Task: estimate the HISS result for tetragonal Y-Zn-In compound Y2ZnIn [P4/mmm] (+2.4% uniaxial deformation along [001]) (remark: without LO-TO splitting).
Answer: top optical phonon 152 cm-1

Q: What does PBEsol+D3 give for ferroelectric sodium nitrite (remark: without LO-TO splitting)?
A: The top optical phonon is 1321 cm-1.
Experiment gives NaNO2 (Imm2) a highest zone-centre phonon of 1327 cm⁻¹ (powder, Raman).

Q: What does PBEsol give for hexagonal Cu2Ca2NAs [P-6m2] (remark: without LO-TO splitting)?
A: The top optical phonon is 314 cm-1.

Q: What does r2SCAN give for monoclinic Sc6Cr2InS3 (scandium chromium indium sulfide) [C2/m] (remark: not the ground state; without LO-TO splitting)?
A: The top optical phonon is 355 cm-1.

Task: estimate the PBEsol result for orthorhombic Sc-Sn compound ScSn [Cmcm] (remark: without LO-TO splitting).
Answer: top optical phonon 231 cm-1

Task: estimate the PBEsol result for hexagonal Na-Li-Bi compound Na2LiBi [P6_3/mmc] (remark: without LO-TO splitting).
Answer: top optical phonon 297 cm-1

Task: estimate the r2SCAN result for rhombohedral Lu2AsBi [R-3m] (remark: without LO-TO splitting).
Answer: top optical phonon 167 cm-1

Q: What does rVV10 give for SiTe2 [Ibam] (+1.5% biaxial strain in the (001) plane) (remark: without LO-TO splitting)?
A: The top optical phonon is 381 cm-1.